{"formula": "ErScO3", "sg": "Pnma", "xc": "r2SCAN", "remark": "without LO-TO splitting", "top zone-centre optical mode [1/cm]": 673}
{"formula": "TeO2", "sg": "P2_1", "xc": "r2SCAN+rVV10", "remark": "without LO-TO splitting", "top zone-centre optical mode [1/cm]": 743, "expt.": "TeO2 (alpha-TeO2 tetragonal, P41212): highest zone-centre phonon = 784 cm⁻¹ (single crystal, polarized Raman)"}
{"formula": "Pb2PoSe", "sg": "R-3m", "xc": "r2SCAN+rVV10", "remark": "without LO-TO splitting", "top zone-centre optical mode [1/cm]": 112}
{"formula": "YBi2O3Cl3", "sg": "C2/m", "xc": "r2SCAN+D4", "remark": "without LO-TO splitting", "top zone-centre optical mode [1/cm]": 546}
{"formula": "CsLi2PbCl5", "sg": "P4/mmm", "xc": "r2SCAN+rVV10", "remark": "without LO-TO splitting", "top zone-centre optical mode [1/cm]": 373}
{"formula": "sulvanite-type Cu3NbSe4", "xc": "r2SCAN+rVV10", "remark": "without LO-TO splitting", "top zone-centre optical mode [1/cm]": 317}
{"formula": "neighborite (NaMgF3)", "xc": "r2SCAN", "remark": "without LO-TO splitting", "top zone-centre optical mode [1/cm]": 500}
{"formula": "PdP4S3", "sg": "I-43m", "xc": "r2SCAN+rVV10", "remark": "without LO-TO splitting", "top zone-centre optical mode [1/cm]": 529}
{"formula": "Ho4O5Cl2", "sg": "R-3m", "xc": "r2SCAN+D4", "remark": "without LO-TO splitting", "top zone-centre optical mode [1/cm]": 566}
{"formula": "NaNbBr3Cl5", "sg": "P1", "xc": "r2SCAN+rVV10", "remark": "without LO-TO splitting", "top zone-centre optical mode [1/cm]": 354}
{"formula": "Ba3Pb6As4S15", "sg": "R3m", "xc": "r2SCAN+rVV10", "remark": "without LO-TO splitting", "top zone-centre optical mode [1/cm]": 364}
{"formula": "Sc3AsO6", "sg": "P-3", "xc": "r2SCAN+D4", "remark": "without LO-TO splitting", "top zone-centre optical mode [1/cm]": 780}
{"formula": "InOBr", "sg": "Pmmn", "xc": "r2SCAN+rVV10", "remark": "without LO-TO splitting", "top zone-centre optical mode [1/cm]": 631}
{"formula": "Pb3O4", "sg": "P4_2/mbc", "xc": "r2SCAN", "remark": "without LO-TO splitting", "top zone-centre optical mode [1/cm]": 561, "expt.": "highest zone-centre phonon = 548 cm⁻¹ (minium, powder, 295 K, micro-Raman)"}
{"formula": "Rb2Li2ZrTe4", "sg": "Ibam", "xc": "r2SCAN", "remark": "without LO-TO splitting", "top zone-centre optical mode [1/cm]": 331}
{"formula": "BaSrTh2N4", "sg": "P63/mmc", "xc": "r2SCAN+rVV10", "remark": "without LO-TO splitting", "top zone-centre optical mode [1/cm]": 507}
{"formula": "RhAs2", "sg": "P2_1/c", "xc": "r2SCAN", "remark": "without LO-TO splitting", "top zone-centre optical mode [1/cm]": 296}
{"formula": "Rb2W4O13", "sg": "Cmm2", "xc": "r2SCAN", "remark": "without LO-TO splitting", "top zone-centre optical mode [1/cm]": 988}
{"formula": "HoVO4", "sg": "I41/a", "xc": "r2SCAN", "remark": "without LO-TO splitting", "top zone-centre optical mode [1/cm]": 849, "expt.": "HoVO4 (I41/amd): highest zone-centre phonon = 891 cm⁻¹ (Raman)"}
{"formula": "ordered TlIn0.5Ga0.5Te2", "sg": "I-42m", "xc": "r2SCAN+rVV10", "remark": "without LO-TO splitting", "top zone-centre optical mode [1/cm]": 208}
{"formula": "RbGeCl3", "sg": "P2_1/m", "xc": "HSE06", "remark": "without LO-TO splitting", "top zone-centre optical mode [1/cm]": 323}
{"formula": "Cs2TlSb", "sg": "Fm-3m", "xc": "HSE06", "remark": "without LO-TO splitting", "top zone-centre optical mode [1/cm]": 75}
{"formula": "LiZnP", "sg": "P6_3mc", "xc": "r2SCAN+rVV10", "remark": "without LO-TO splitting", "top zone-centre optical mode [1/cm]": 345, "expt.": "LiZnP (F-43m): highest zone-centre phonon = 363 cm⁻¹ (Raman scattering)"}
{"formula": "ordered Na0.5Li0.5NO3", "sg": "Pc", "xc": "r2SCAN", "remark": "without LO-TO splitting", "top zone-centre optical mode [1/cm]": 1466}